First-principles data

rhombohedral NiCoO2 (space group R-3m, no. 166), +2.25% biaxial strain in the (0001) plane by r2SCAN → cell volume per atom 9.8 Å^3/atom
lonsdaleite (C) (space group P6_3/mmc, no. 194), at 2 GPa by PET-MAD-S 1.6+D3(BJ) (machine-learned potential) → cell volume per atom 5.6 Å^3/atom [expt.: C (P63/mmc) at ambient pressure: volume = 5.56 Å³/atom (diffraction)]